{"formula": "ordered Cs0.5Li1.5S", "sg": "P-3m1", "xc": "r2SCAN meta-GGA", "density [g/cm³]": 1.851, "mean distance to the nearest neighbour [Å]": 2.497, "lattice constant a [Å]": 5.886, "lattice constant c [Å]": 6.512, "mean distance from the Li site to its 2 nearest neighbours [Å]": 2.225}
{"formula": "CdHgZn2S4", "sg": "P3m1", "case": "+2% biaxial strain in the (10-10) plane", "xc": "GGA-PBEsol", "lowest optical phonon at the zone centre (negative if imaginary) [cm⁻¹]": 30.86}
{"formula": "Ba2PtAuAs2", "sg": "P-6m2", "case": "+1.5% biaxial strain in the (11-20) plane", "xc": "r2SCAN meta-GGA", "density of states within about 0.2 eV of the Fermi level [states/eV per atom]": 0.276, "energy relative to the unstrained cell [meV/atom]": 3.688, "mean in-plane stress, positive in tension [GPa]": 1.402}
{"formula": "ScSb3Se2Te4", "sg": "R3m", "xc": "PBE+D3(BJ)", "lattice constant a [Å]": 4.137, "lattice constant c [Å]": 58.88, "density [g/cm³]": 6.155, "mean distance to the nearest neighbour [Å]": 2.896}
{"formula": "scheelite LuVO4", "experiment": "LuVO4 (I41/amd): volume = 12.80 Å³/atom (298 K, diffraction)", "xc": "GGA-PBEsol", "volume [Å³/atom]": 11.2}
{"formula": "Mg6WTeO12", "sg": "R-3", "xc": "r2SCAN meta-GGA", "formation energy [eV/atom]": -2.60}
{"formula": "TiO2", "sg": "Pnma", "case": "+2% biaxial strain in the (010) plane", "experiment": "unstrained TiO2 (P42/mnm): volume = 10.38 Å³/atom (diffraction)", "xc": "GGA-PBE", "volume [Å³/atom]": 17.4}
{"formula": "rock salt CaS", "case": "+2% uniaxial strain along [001], other dimensions held", "experiment": "unstrained CaS (NaCl type, Fm-3m): smallest direct gap = 5.34 eV (single crystal, 2 K, direct gap at X point)", "xc": "GW (G0W0@LDA)", "calculated smallest direct gap [eV]": 5.129}
{"formula": "alpha-PbF2", "case": "-0.5% biaxial strain in the (010) plane", "xc": "GGA-PBEsol", "electron effective mass [m_e]": 0.88}
{"formula": "ordered AlAs0.875Sb0.125", "sg": "Pm", "case": "+1.2% uniaxial strain along [010]", "xc": "TPSS", "hole mass (harmonic mean over directions) [m_e]": 0.316}
{"formula": "Cr2PCl", "sg": "R3m", "case": "on the lattice of Mg2PCl", "xc": "rev-vdW-DF2", "magnetic moment [μB/atom]": 2.00}
{"formula": "Ga3AsSb2", "sg": "P3m1", "xc": "GGA-PBE", "formation energy [eV/atom]": -0.19}
{"formula": "CuPt-ordered Ga2AsSb", "sg": "R3m", "case": "-0.75% biaxial strain in the (0001) plane", "experiment": "unstrained GaAs0.5Sb0.5 (alloy, F-43m): band gap = 0.81 eV", "xc": "DFT-LDA", "calculated band gap [eV]": 0.00}
{"formula": "simple cubic Ge", "experiment": "Ge (Fd-3m): volume = 22.64 Å³/atom (298 K, diffraction)", "xc": "SCAN", "volume [Å³/atom]": 19.2}
{"formula": "YSc2InN4", "sg": "P4mm", "case": "at 5 GPa", "xc": "HSE06 hybrid DFT", "calculated band gap [eV]": 1.42}
{"formula": "C15 ZrV2", "sg": "Fd-3m", "xc": "AM05", "density of states within about 0.2 eV of the Fermi level [states/eV per atom]": 1.956}
{"formula": "HfSnS4", "case": "2D slab, +1.5% uniaxial strain along a shortest lattice vector", "xc": "DFT-LDA", "ionization potential [eV]": 6.73}
{"formula": "Pt2Si", "sg": "I4/mmm", "case": "at 5 GPa", "xc": "GGA-PBE", "density of states within about 0.2 eV of the Fermi level [states/eV per atom]": 0.252, "mean Fermi velocity [10⁵ m/s]": 10.37, "Drude plasma energy (mean over directions) [eV]": 7.178, "Drude plasma energy (in the basal plane) [eV]": 5.997, "Drude plasma energy (along c) [eV]": 9.091, "resistivity times mean free path, ρλ (mean over directions) [10⁻¹⁶ Ω m²]": 10.96}
{"formula": "CdMnTe2", "sg": "Cm", "case": "+0.75% biaxial strain in the (001) plane", "xc": "mBJ", "largest spin moment on one atom [μB]": 4.327}
{"formula": "rock-salt TiC", "sg": "Fm-3m", "experiment": "volume = 10.13 Å³/atom (diffraction)", "xc": "PET-OMat-S (machine-learned potential)", "volume [Å³/atom]": 10.2}
{"formula": "NbWMo2", "sg": "Cmm2", "case": "+1.5% uniaxial strain along [100]", "xc": "GGA-PBE", "volume [Å³/atom]": 16.5}
{"formula": "2H-Si", "case": "-1.2% uniaxial strain along [1-100]", "xc": "CHGNet 0.3.0 (machine-learned potential)", "lowest optical phonon at the zone centre (negative if imaginary) [cm⁻¹]": 149.1}
{"formula": "Ta2Si", "sg": "I4/mcm", "xc": "r2SCAN meta-GGA", "density of states at the Fermi level [states/eV per atom]": 0.463}
{"formula": "ordered Hf0.25Zr0.75N", "sg": "Cmmm", "case": "+1.6% biaxial strain in the (010) plane", "xc": "PET-OMat-S (machine-learned potential)", "energy relative to the unstrained cell [meV/atom]": 9.831, "mean in-plane stress, positive in tension [GPa]": 7.922}